Calculated properties

compound & space group & system & observed & theory & longitudinal wave velocity of the polycrystalline aggregate [km s⁻¹] & S-wave velocity of the polycrystalline material [km s⁻¹] & θD from the mean sound velocity [K] \\
\hline
ThPb₃ & Pm3̄m & - & - & SevenNet-0 (machine-learned potential) & 2.513 & 0.942 & 102.6 \\
L12 Pt₃Ge & Pm3̄m & - & - & PET-OMAD-S (machine-learned potential) & 4.175 & 1.843 & 251.4 \\
zinc-blende AlAs & F4̄3m & - & longitudinal speed of sound = 5.7 km/s (approximate, derived from GaAs/AlAs superlattice line frequencies with elastic model, along growth axis, Raman folded acoustic phonons), Debye temperature = 417 K (cubic, 300 K) & PBE+D3(BJ) & 5.862 & 3.336 & 389.2 \\
NbP & Fm3̄m & - & - & SevenNet-l3i5 (machine-learned potential) & 5.668 & 2.462 & 326.0 \\
Zn₂C & Fm3̄m & - & - & DFT (PBEsol) & 6.127 & 3.474 & 513.4 \\
V₄CN₃ & Pm3̄m & at p = 7.5 GPa & - & GFN1-xTB (tight binding) & 7.026 & 3.677 & 609.4 \\
YZn & Pm3̄m & keeping the LaZn lattice & unstrained YZn (Pm-3m): Debye temperature = 306.8 K (single crystal, from elastic constants, single-crystal elastic constants) & MACE-MPA-0 (machine-learned potential) & 3.496 & 2.121 & 233.7 \\
LiIn₃ & Pm3̄m & keeping the YIn₃ lattice & - & DFT (PBE) & 2.531 & 1.190 & 136.0 \\
GaInSb2 & Ima2 & - & - & PET-OMAD-S (machine-learned potential) & 3.616 & 2.011 & 211.0 \\
CdZnSc₄O₈ & F4̄3m & - & - & SevenNet-l3i5 (machine-learned potential) & 6.923 & 3.558 & 506.6 \\
antiperovskite Sr₃PbO & Pm3̄m & - & - & SevenNet-l3i5 (machine-learned potential) & 3.227 & 1.865 & 201.9 \\
TiPtSi & F4̄3m & keeping the TiNiSi lattice & - & PET-OMat-S (machine-learned potential) & 6.569 & 2.838 & 391.8 \\